Within PBE+SOC, rocksalt ClNa (remark: without LO-TO splitting) is found to have a highest Γ-point phonon frequency of 170 1/cm. Measurements on ClNa (Fm-3m) find a highest zone-centre phonon of 164 cm⁻¹ (film, far-infrared transmission).

Al₂Mn₃Ta₃ in R3m was studied in PBEsol (remark: doubtful), where its electronic DOS in a window of about ±0.2 eV centered on the Fermi energy equals 0.961 states/eV per atom, its electron spin polarization in an energy window around EF equals -16.16 % and its largest local magnetic moment (spin contribution) equals 1.418 μB.